DFT results

| formula | symmetry | case | functional | remark | computed band-gap energy [eV] | experiment |
|---|---|---|---|---|---|---|
| Cu3AsSe4 | I-42m | - | HISS | doubtful | 0.98 | band gap 0.88 eV (298 K) |
| MgSbO2F | P21/m, #11 | - | HSE06 | - | 4.37 | - |
| In4BiSb2Se | I-42m, #121 | - | rev-vdW-DF2 | - | 0.00 | - |
| CuAgZn2 | Fm-3m, #225 | - | HSE06 | - | 0.00 | - |
| Sn2GeS2Se4 | P3m1 | - | r2SCAN+D3(BJ) | - | 0.23 | - |
| SrPdIrGe2 | I-4m2, #119 | - | r2SCAN | - | 0.00 | - |
| ordered In0.25Ga0.75As0.25Sb0.75 | Pm, #6 | - | HSE06 | - | 0.00 | - |
| rock-salt CaO | Fm-3m | -3% biaxial strain in the (111) plane, other dimensions held | DD-RSH-CAM | - | 6.92 | unstrained CaO (NaCl type, Fm-3m): band gap 7.0 eV (approximate value) |
| Ba2BN2Cl | R-3m | - | Hartree-Fock | - | 9.47 | - |
| 2H delafossite silver aluminum oxide | - | shear strain of +2.25% between the [11-20] and [0001] directions | PBE0 | - | 3.62 | unstrained AgAlO2 (Pna21): band gap 2.95 eV (powder) |
| BeCuAgGeTe4 | I-4, #82 | - | HSE06 | doubtful | 0.27 | - |
| KBaAs | F-43m, #216 | - | TASK | - | 2.51 | - |
| NaMgBN2 | I-4m2, #119 | - | DD-RSH-CAM | - | 4.67 | - |
| InTe | P-1 | - | r2SCAN+D3(BJ) | - | 0.40 | InTe (tetragonal TlSe-type, I4/mcm): band gap 0.4 eV (77 K, scanning tunnelling spectroscopy) |
| AlInS3 | Cc, #9 | - | HSE06 | - | 3.17 | - |
| Ca2Sn3O8 | C2/m, #12 | ε_[010] = -2%, uniaxial | r2SCAN | - | 3.34 | - |
| KRbLaYTe4 | P2/m, #10 | - | HSE06 | - | 2.12 | - |
| ordered In0.6Al0.4P0.6As0.4 | Imm2, #44 | (001) in-plane biaxial strain of -1% | TASK | - | 1.88 | - |
| Na3HgF6 | R3, #146 | P = 12 GPa | HSE12s | doubtful: a missing or small moment may come from starting with too little spin, or none | 0.00 | - |
| ScHBrI | P63mc, #186 | - | DD-PBE0 | - | 3.44 | - |
| ZrSnS2Se2 | C2/m, #12 | - | HSE06 | - | 0.75 | - |
| ordered Cs1.5Rb0.5CuP | Pm, #6 | - | DD-RSH-CAM | - | 2.01 | - |
| Cr2Ir | Cmcm, #63 | - | HSE06 | - | 0.00 | - |
| SiSe2 (silicon diselenide) | P63mc, #186 | - | HSE06 | - | 0.93 | SiSe2 (phase not stated): band gap 2.4 eV |
| Cu2ZnCl4 | P-42m, #111 | - | DD-r2SCANH+SOC | - | 4.29 | - |
| Ag2GeTe2S | Cmc21 | - | PBE0 | - | 1.36 | - |
| Cs3Ag2Cl | P4/mmm | - | SCAN0 | - | 1.23 | - |
| Li3IrO4 | Cmmm, #65 | - | r2SCAN | not the ground state | 0.43 | - |
| HfNb2 | P-62m | - | GAM | - | 0.00 | - |
| LaAuSe2 | C2/m, #12 | (001) biaxial strain, ε_∥ = -3%, ε_⊥ = 0 | M05-2X | - | 4.21 | - |
| half-Heusler LiMgAs | - | - | DD-RSH-CAM | - | 2.09 | - |
| ZrMo2C | Cmmm | on the lattice of ZrTa2C | HSE06 | - | 0.00 | - |